formula; space group; system; method; remark; result; experiment
monoclinic CsV2O5; P21/c; -; r²SCAN+U; -; volume 17.3 A^3/atom; volume = 16.89 Å³/atom (diffraction)
(112) tetragonal MnGa2SnN4 surface; I-42m; -; r2SCAN meta-GGA; may be polar; surface energy σ 1.51 J m-2; -
tetragonal CsAg3Hg2SnAs4Se12; P-42c; -; r²SCAN+rVV10; -; ΔH_f -0.32 eV per atom; -
cubic In2O; Pa-3; -; r2SCAN meta-GGA; -; average O 1s screening shift -0.13 eV; -
monoclinic PtGeIrAsS2; Pc; temperature: 300, grain: 20; r²SCAN+rVV10; -; lattice thermal conductivity along [001] at room temperature obtained by solving the BTE with r2SCAN force constants 29.02 W/(m·K); -
orthorhombic Ag2Al; Cmcm; -; r²SCAN, from the optical spectrum; -; intraband plasma frequency 7.60 eV; -
NbBO4; I41/amd; temperature: 300; HSE06 hybrid DFT; -; "lattice contribution to the thermal conductivity at room temperature, maximum over all directions (Boltzmann transport, HSE06) 49.65 W/(m·K); Tr(κ_L)/3 of the isotope-pure crystal at room temperature from the phonon Boltzmann equation with HSE06 40.73 W/(m·K); proportion of heat-carrying phonon scattering due to 4-phonon interactions at room temperature (Peierls-Boltzmann equation, HSE06 hybrid functional) 2.4 %; κ-weighted median phonon MFP (HSE06, BTE, 300 K) 109.8 nm; aa component of the lattice thermal conductivity tensor at room temperature (phonon Boltzmann equation, DFT-HSE06) 35.98 W/(m·K); κ_lat along the b axis at room temperature from the phonon Boltzmann equation in HSE06 35.98 W/(m·K)"; -
KCu4Te2S; P4/mmm; (101) surface; DFT (PBEsol); -; vacuum work function 3.87 eV; -
(001) tetragonal La2ZnO2 surface; I4/mmm; -; r2SCAN meta-GGA; -; vacuum work function 3.34 eV; -
cubic BeAl2Se4; Fd-3m; -; r2SCAN meta-GGA; -; ΔH_f -0.93 eV per atom; -
monoclinic Ti4Ta2C5; C2/m; -; r2SCAN meta-GGA; -; magnetic moment per atom 0.00 μB/atom; -
ZnB2Se4; I-42m; (101) surface; r²SCAN+rVV10; -; surface energy σ 0.25 J m-2; -